DFT results

Formula & Space group & Case & Theory & Remark & Result & experiment \\
\hline
cadmium zinc bromide CdZnBr4 & - & 2D slab & PBE+D3 & - & effective mass of electrons 0.35 m_e & - \\
carbon & - & 2D slab, in-plane ε_xx = ε_yy = +1% & revTPSS & - & E_strained − E_unstrained 6.467 meV per atom; average in-plane stress (tensile positive) 3.976 N/m & - \\
magnesium mercury sulfide MgHg3S4 & Pm, no. 6 & - & PET-OMat-S (machine-learned potential) & - & bulk elastic modulus 51 GPa & - \\
CsNC & Amm2 & - & r2SCAN & - & hole eff. mass (directional harmonic avg.) 1.990 m_e & - \\
intermetallic RuIrCu6Al8 & Cmmm, no. 65 & -0.5% uniaxial deformation along [100] & MACE-MPA-0 (machine-learned potential) & - & average volume per atom 13 Å^3/atom & - \\
Ti8Mo4CN3 & P-3m1, no. 164 & 4 GPa & r2SCAN & - & average volume per atom 13 Å^3/atom & - \\
gallium indium antimonide Ga3InSb4 & Cm, no. 8 & - & MACE-MPA-0 (machine-learned potential) & - & bulk elastic modulus 47 GPa & - \\
manganese bismuth telluride MnBi2Te4 & R-3m, no. 166 & (0001) in-plane biaxial strain of +1.5% & rev-vdW-DF2 & - & lattice strain perpendicular to the (0001) planes -1.658 % & - \\
W2Mo2Se3STe4 & - & 2D slab, in-plane ε_xx = ε_yy = +1% & r2SCAN & doubtful & E_vac − E_CBM 4.5 eV & - \\
SnGeSi2O8 & Pmmm, no. 47 & +1% uniaxial deformation along [010] & rigid-ion Morse (force field) & - & E_strained − E_unstrained 0.957 meV per atom; uniaxial stress (+ tensile, − compressive) 3.196 GPa & - \\
niobium tungsten molybdenum sulfide NbW2MoS8 & P3m1, no. 156 & 4 GPa & PBE+D3(BJ) & - & a 3.152 Å; unit-cell parameter c 23.18 Å; crystal density 6.768 g/cm3; mean nearest-neighbor separation 2.405 Å; minimum first-shell distance around W 2.400 Å; distance from W to its farthest first-shell neighbor 2.401 Å & - \\
wurtzite indium antimonide & P63mc, no. 186 & - & PBE & - & average volume per atom 37 Å^3/atom & InSb (F-43m): volume = 34.12 Å³/atom (diffraction) \\